First-principles data

russellite bismuth tungsten oxide / r2SCANh / volume per atom 13.8 Å3/atom; vs measured: volume 13.53 Å³/atom (296 K, diffraction)
tetragonal Cl3CsIn in I4/m, No. 87 / AM05 (remark: it relaxed far from the starting structure) / lattice parameter a 17.385 Å / cell parameter along the c axis 11.131 Å
eta′-Cu6Sn5 / AM05 / single-crystal elastic constant C33 154 GPa / single-crystal elastic constant C44 38.9 GPa / single-crystal elastic constant C66 45.1 GPa
AlCNb2 MAX phase / DFT-PBE / longitudinal elastic wave velocity 7.18 km/s / transverse speed of sound 4.26 km/s / Debye temp. 572 K; vs measured: longitudinal speed of sound 7.125 km/s (polycrystal, ultrasonic speeds of sound), transverse speed of sound 4.306 km/s (polycrystal, ultrasonic speeds of sound), Debye temperature 577 K (211 MAX phase, from elastic constants)
zircon-type lutetium vanadate in I41/amd, No. 141 / DFT (LDA) / lattice parameter a 6.929 Å / cell parameter along the c axis 6.114 Å; vs measured: a = 7.023, c = 6.231 Å (powder XRD at ambient conditions)
Ni3TeO6 in R3 / revPBE+D3 (remark: D3 may have made this false) / magnetization M 0.20 μB per atom
kagome Fe3Sn2 in R-3m, No. 166 / revPBE+D3 / lattice parameter a 5.255 Å / cell parameter along the c axis 19.349 Å; vs measured: a = 5.344, c = 19.845 Å (rhombohedral)
rhombohedral KBOC in R3m, No. 160, with r2SCAN cell and atomic positions / PBE0 / computed E_gap 7.69 eV
monoclinic AsSe2Tl in P21/c, No. 14, structure relaxed with r2SCAN+rVV10 / G0W0 and the Wannier-Mott model, for the lowest exciton, which may be dark or indirect (remark: with the binding by the Wannier–Mott model) / computed optical bandgap 1.68 eV
SrZrO3 in Pnma / DFT-HSE06 / computed minimum direct band gap 5.35 eV
tetragonal Ge2MnNa2Se6 in I4/mcm, No. 140 / revPBE+D3 (remark: D3 may have made this false) / site-resolved spin magnetic moment of Mn 4.07 μ_B
tetragonal trinickel phosphide / BEEF-vdW / shear modulus of a randomly oriented polycrystal 55.2 GPa / Young's modulus of a randomly oriented polycrystal 151 GPa / Poisson's ratio of a randomly oriented polycrystal 0.367 / single-crystal elastic constant C11 244 GPa / single-crystal elastic constant C12 168 GPa / single-crystal elastic constant C13 155 GPa